In2ScN3 (P-3m1) by PBEsol → E_form -0.60 eV/atom
scandia (P-3m1) by PBEsol → E_form -3.55 eV/atom; vs measured: Sc2O3 (C-type (bcc), Ia-3): formation enthalpy -1909 kJ/mol (298.15 K)
IrCu2 (I4/mmm) by PW91 (remark: doubtful: it includes the strain energy of another functional's geometry) → E_form 0.15 eV/atom
Si2CSn (Fmm2) by r²SCAN → E_form 0.39 eV/atom
LaGa2 (P6/mmm) by PBEsol → E_form -0.72 eV/atom; vs measured: formation enthalpy -207.6 kJ/mol (298 K, direct synthesis calorimetry)
K4Li4TeS3 (I4mm) by PET-OMAD-S (machine-learned potential) → E_form -1.19 eV/atom
K2HgO2 (I4/mmm) by PBE → E_form -1.08 eV/atom
HfZrTi2N4 (Cmmm) by r²SCAN → E_form -1.88 eV/atom
ordered Sc0.5Ga0.5N (R3m) by PET-OMat-S+D3(BJ) (machine-learned potential) → E_form -1.11 eV/atom
Y3ZrB8 (P6/mmm) by PBE → E_form -0.67 eV/atom
Sr5Pb3 (I4/mmm) by PBEsol → E_form -0.38 eV/atom
HfTaN2 (P-6m2) by PBE → E_form -1.33 eV/atom
VMoN (I4_1md) by MACE-MPA-0 (machine-learned potential) → E_form -0.53 eV/atom
Ta2Be (I4/mcm) by PBE (remark: doubtful: it includes the strain energy of another functional's geometry) → E_form -0.15 eV/atom
ordered Na0.75Li0.25Br (Pm-3m) by PBE+D3(BJ) → E_form -1.88 eV/atom
Ru2Al3 (I4/mmm) by LAK → E_form -0.81 eV/atom
TaMoCN (P3m1) by MACE-MPA-0 (machine-learned potential) → E_form -0.43 eV/atom
Zr2P2S (P-3m1) by PBEsol (remark: doubtful: it relaxed to a cell whose proportions differ from the given one's by over 8%) → E_form -1.01 eV/atom
A15 Mo3Os by PET-OMat-S (machine-learned potential) → E_form -0.02 eV/atom
boron nitride (Fmm2) by rev-vdW-DF2 → E_form -1.35 eV/atom; vs measured: BN (hexagonal, P63/mmc): formation enthalpy -254.4 kJ/mol (298 K)
TiZr3N4 (I4/mmm) by PBE → E_form -1.71 eV/atom
delafossite CuScO2 (R-3m) by PBEsol → E_form -2.43 eV/atom
Ag2CuAl (P3m1) by revPBE (remark: doubtful: it includes the strain energy of another functional's geometry) → E_form 0.04 eV/atom
Sc4Se3S (Pm-3m) by PET-OMAD-S (machine-learned potential) → E_form -1.77 eV/atom